Computed values

* HgTe (space group P42/mnm, No. 136), +0.5% biaxial strain parallel to (001): optPBE-vdW mean atomic volume 39.8 A^3/atom; vs measured: unstrained HgTe (F-43m): volume = 34.01 Å³/atom (diffraction)